| Compound | Space group | Method | Result | experimental value |
|---|---|---|---|---|
| CuTe | F-43m | isotropic Eliashberg theory in PBEsol | superconducting temperature by isotropic Eliashberg theory 1.0 K | - |
| CaThAs2 | R-3m | r²SCAN+rVV10 | volume 27 Å³/atom | - |
| NaCl-type NaI | - | r²SCAN+rVV10 | formation energy -1.5 eV/atom | formation enthalpy -288 kJ/mol (298 K) |
| BaPbSn2O6 | Imm2 | HSE06 | theoretical least direct gap 2.91 eV; density 8.12 g/cm³; energy above competing phases 48 meV/atom | - |
| YMg | Fd-3m | r2SCAN | formation energy 0.1 eV/atom | YMg (Pm-3m): formation enthalpy -25.2 kJ/mol, or -0.1306 eV/atom (powder) |
| TiIr | P4/mmm | r2SCAN | density 13.41 g/cm³; energy above competing phases 24 meV/atom; cohesive energy 6.84 eV/atom; states at Fermi level 0.93 per eV per atom | - |
| Na2LiGa3Te6 | I4/mcm | r²SCAN+rVV10 | theoretical least direct gap 0.54 eV | - |
| rock-salt YS | Fm-3m | r2SCAN | formation energy -2.3 eV/atom | - |
| PdTe5 | P-3m1 | r2SCAN | magnetic moment 0.0 μB/atom | - |
| Ca3InS4 | I4/mmm | r²SCAN+rVV10 | magnetic moment 0.0 μB/atom | - |
| BaCa2PN | Cc | r2SCAN | density 3.56 g/cm³; energy above competing phases 52 meV/atom; cohesive energy 3.97 eV/atom | - |
| RuMo2Se4 | P-1 | r2SCAN | density-of-states mass of the electrons 1.01 mₑ; electron mass in the lightest direction 0.37 mₑ; electron mass in the heaviest direction 3.55 mₑ; electrons' distance to the next band at their edge 0.54 eV; density-of-states mass of the holes 1.38 mₑ; hole mass in the lightest direction 0.57 mₑ | - |
| NaInS2 | I-42d | r2SCAN | density 3.16 g/cm³; energy above competing phases 36 meV/atom | - |
| BaSnF5 | I4/mmm | r2SCAN | highest vibration at Γ, without the longitudinal shift 545 cm⁻¹; strongest Raman line between 120 and 400 cm⁻¹ 177 cm⁻¹; scattering efficiency of the strongest Raman line between 120 and 400 cm⁻¹ 64.5 10⁻⁹ per cm and steradian; scattering efficiency of all the Raman lines between 120 and 400 cm⁻¹, longitudinal ones aside 150.6 10⁻⁹ per cm and steradian; share of the strongest Raman line between 120 and 400 cm⁻¹ in the spectrum's area 23 % | - |
| Ca3IrC4 | Immm | r2SCAN | highest vibration at Γ, without the longitudinal shift 1405 cm⁻¹; lowest optical vibration -190 cm⁻¹ | - |
| Sb2AsS2 | C2/m | r²SCAN+rVV10 | hole mass in the heaviest direction 0.78 mₑ; holes' distance to the next band at their edge 0.62 eV; electrons' least distance to the next band, among the states near their edge 0.52 eV; holes' least distance to the next band, among the states near their edge 0.54 eV; mean hole mass within the layers 0.37 mₑ | - |